revTPSS predicts that Al$_3$N$_2$P in P3m1, trigonal has an average volume per atom of 13.3 Å^3/atom. HSE06 predicts that BaLaPd$_2$ in P4/mmm, tetragonal has a density of states N(E) averaged over approximately E$_F$ ± 0.2 eV of 0.566 states/eV per atom and a Fermi velocity averaged over the Fermi surface of 4.594 10⁵ m/s. r²SCAN predicts that Pb$_6$S$_5$ in C2/m, monoclinic (-1% isotropic strain within the (001) plane) has a density of states N(E) averaged over approximately E$_F$ ± 0.4 eV of 0.154 states/eV per atom, a total energy per atom referenced to zero strain of 0.850 meV/atom and an average in-plane stress (tensile positive) of -0.482 GPa. PET-OMat-S (machine-learned potential) predicts that Hg$_2$PdCu$_3$ in P$\bar{3}$m1, trigonal has a lowest zone-center optical phonon frequency (negative if imaginary) of 54.89 1/cm. PET-MAD-S 1.6 (machine-learned potential) predicts that ZrTiPd$_2$Cu$_2$Al$_2$ in P$\bar{4}$m2, tetragonal has a formation energy of -0.60 eV per atom. As measured, GaSb (F-43m) has a formation enthalpy of -41.9 kJ/mol. r²SCAN gives GaSb in P42/mnm a formation energy of -0.15 eV per atom. r²SCAN predicts that YZr2Cu in P4mm has a formation energy of -0.06 eV per atom. HSE06 predicts that Hf$_2$TaInC in P4/mmm, tetragonal has a formation energy of -0.42 eV per atom.